rubidium silver bromide Rb3AgBr2 (space group #139) by DFT (PBEsol) → calculated bandgap energy 1.75 eV
ZnLiBO3 (space group #2) by r2SCAN+D3(BJ)-ATM → electron effective mass m* 0.52 mₑ
BaCdPt2In (space group F222) by DFT (PBEsol) (remark: doubtful: it relaxed to a cell whose proportions differ from the given one's by over 8%) → elastic stiffness coefficient c33 137.9 GPa, elastic stiffness coefficient c44 25.24 GPa, isotropic Poisson ratio (VRH) 0.377, polycrystalline longitudinal sound velocity 3.283 km s⁻¹, transverse wave speed c_T in a polycrystalline solid 1.457 km s⁻¹, Debye temperature (elastic) 171.5 K
Zn4Mg3S5Se2 (space group #160), +2.4% shear strain between [0001] and [11-20] by SevenNet-0+D3(BJ) (machine-learned potential) → E_strain 0.707 meV/atom, tangential stress 0.435 GPa
Mg2ZnO3 (space group I4/mmm), at 16 GPa by r2SCAN meta-GGA → average lattice thermal conductivity at room temperature 39.79 W m⁻¹ K⁻¹, 300 K lattice thermal conductivity (LTC) transverse to the c axis 45.19 W m⁻¹ K⁻¹, mean κ_lat of the monoisotopic crystal at room temperature 42.18 W m⁻¹ K⁻¹
lithium oxide LiO (space group #136) by DFT (PBEsol) (remark: without LO-TO splitting) → highest phonon wavenumber at q = 0 (without LO–TO splitting) 884 cm⁻¹ [observed: LiO (P63/mmc): highest zone-centre phonon 788 cm⁻¹ (powder, Raman)]
copper scandium sulfide CuScS2 (space group #122) by HSE06 hybrid DFT → calculated smallest direct gap 2.453 eV [observed: CuScS2 (P3m1): smallest direct gap 2.3 eV (optical absorption)]
Zr2Pt2GeSn (space group R3m) by DFT-LDA → m_h* (harmonic average over directions) 0.421 mₑ